Compound; Symmetry; measured; Theory; Calculated band gap [eV]
intermetallic MnNiBe2; #123; -; r2SCAN+rVV10; 0.00
Cd2GeO4; #122; Cd2GeO4 (Pnma): band gap 3.15 eV (powder, photoelectrolysis spectra); r2SCAN; 1.68
cesium barium fluoride (CsBaF3); #62; -; HSE06; 7.69
KNaPdF4; Pmmm; -; HSE06; 3.01
HgSb2O6; P-31m; -; HSE06; 2.23
NaScP2S6; #43; -; HSE06; 3.76
RaCu2Si2; I4/mmm; -; r2SCAN; 0.00
sodium copper gold bromide (Na2CuAuBr6); #1; -; TASK; 0.20
barium tin sulfide (BaSnS2); #14; band gap 2.4 eV (monoclinic); HSE06; 1.66
CdSO4; Cmcm; -; HSE06; 4.99
strontium bismuth oxide (SrBiO3); #148; -; HSE06; 1.50
lithium strontium titanium oxide (Li2SrTiO4); #121; -; an optimally tuned hybrid with spin-orbit coupling; 7.62
silver zinc aluminum telluride (AgZn2AlTe4); #121; -; HSE06; 2.01
potassium cadmium phosphide (KCd4P3); #123; -; PBE; 0.32
Sr3BiO3Br3; #157; -; HSEsol; 4.42
Cs2HfBr4F2; #139; -; r2SCAN+rVV10; 3.74